Calculated properties

formula & symmetry & case & functional & remark & result & expt. \\
\hline
Cu$_{4}$NiS$_{5}$ & No. 82 & - & BEEF-vdW & - & calculated bandgap energy 0.0 eV & - \\
Ti$_{2}$WSi$_{2}$C$_{5}$ & No. 160 & - & PET-OMAD-S (machine-learned potential) & - & shear modulus (VRH average) 65.42 GPa; E$_{Hill}$ 176.3 GPa; elastic constant C$_{11}$ 313.8 GPa; elastic constant C$_{12}$ 123.5 GPa; elastic constant C$_{13}$ 125.8 GPa; elastic constant C$_{33}$ 364.9 GPa & - \\
Ag$_{2}$As$_{2}$SeS$_{5}$ & No. 8 & pressurized to 3 GPa & PBEsol & - & volume 20 Å3/atom & - \\
BS & No. 186 & - & r²SCAN+rVV10 & - & formation enthalpy 0.4 eV/atom & - \\
Ga5PAs4 & Imm2 & - & GFN1-xTB (tight binding) & - & volume 24 Å3/atom & - \\
laitakarite (Bi$_{4}$Se$_{3}$) & - & +2% equibiaxial strain in (10$\bar{1}$0) & HSE06+D3(BJ) & - & volume 29 Å3/atom & unstrained Bi4Se3 (R-3m): volume = 30.08 Å³/atom (diffraction) \\
Zr2CrAu & P4/mmm & - & AM05 & doubtful: it includes the strain energy of another functional's geometry & formation enthalpy -0.2 eV/atom & - \\
PbSr$_{2}$Sb$_{2}$ & No. 36 & - & PBEsol & doubtful & mean clamped-ion dielectric constant 18.25; n$_{avg}$ (long-wavelength limit, mean over directions) 4.272 & - \\
GaTi$_{5}$ & No. 65 & same cell size and shape as Ti$_{5}$Sn & r2SCAN & - & bulk modulus K 87 GPa & - \\
A15 AuV$_{3}$ & - & -2% axial strain in the [110] direction & PBEsol & - & mean density of states in a window of roughly ±0.2 eV centred on E$_{F}$ 1.722 states/eV per atom; strain-induced change in total energy 2.758 meV/atom; uniaxial normal stress (compression negative) -3.479 GPa & - \\
AlGaSTeSe & No. 1 & -1.5% equibiaxial strain in (100) & vdW-DF3-opt2 & - & calculated lowest direct bandgap 1.799 eV & - \\
Ni$_{4}$CoPd$_{4}$ & No. 139 & - & EAM (force field) & - & volume 13 Å3/atom & - \\
TiMoRu2 & P4/mmm & +0.8% biaxial strain in the (100) plane & r2SCAN & - & volume 15 Å3/atom & - \\
Pt$_{6}$Zr$_{2}$B & No. 225 & - & GAM & - & mean density of states in a window of roughly ±0.2 eV centred on E$_{F}$ 1.158 states/eV per atom & - \\
Pt$_{7}$Cr$_{3}$ & No. 12 & - & r2SCAN & - & unit-cell parameter a 14.09 angstrom; unit-cell parameter b 3.917 angstrom; c 5.480 angstrom; ρ$_{calc}$ 17.08 g/cc; mean NN distance 2.687 angstrom; lattice angle β of the conventional cell 101.9 deg & - \\
Cu$_{3}$Sr$_{2}$O$_{5}$ & No. 65 & -2% equibiaxial strain in (010) & BLYP & - & mean density of states in a window of roughly ±0.2 eV centred on E$_{F}$ 0.304 states/eV per atom & - \\
NbWMoS6 & P3m1 & -3% uniaxial strain along [11-20] & r²SCAN+D3(BJ) & - & mean density of states in a window of roughly ±0.2 eV centred on E$_{F}$ 0.281 states/eV per atom; strain-induced change in total energy 11.38 meV/atom; uniaxial normal stress (compression negative) -6.830 GPa & - \\
CrMo$_{2}$Nb$_{3}$C$_{2}$N$_{4}$ & No. 8 & - & AM05 & - & calculated bandgap energy 0.0 eV & - \\
Mn$_{4}$NbSc & No. 123 & - & PET-OMat-S (machine-learned potential) & - & lowest zone-center optical phonon frequency (negative if imaginary) 88.98 cm-1 & - \\
Nb$_{2}$Hf$_{2}$C$_{3}$ & No. 12 & - & PBEsol & - & mean density of states in a window of roughly ±0.2 eV centred on E$_{F}$ 0.302 states/eV per atom & - \\
HP2-SiS2 & P21/c & - & TPSS & doubtful & hole eff. mass (directional harmonic avg.) 1.667 m_0 & - \\
AgCo & No. 166 & (11$\bar{2}$0)-layered antiferromagnetic order & RPA@PBEsol & doubtful: it includes the strain energy of another functional's geometry & relative energy (reference: run with ferromagnetic initial moments) 199.0 meV per Co atom & - \\
Zn$_{3}$Cd$_{4}$S$_{6}$Se & No. 160 & - & PBEsol & - & effective mass of electrons 0.12 m_0 & - \\
PtIr3Ge2 & P-6m2 & - & PET-OMat-S (machine-learned potential) & - & lowest zone-center optical phonon frequency (negative if imaginary) -68.07 cm-1 & - \\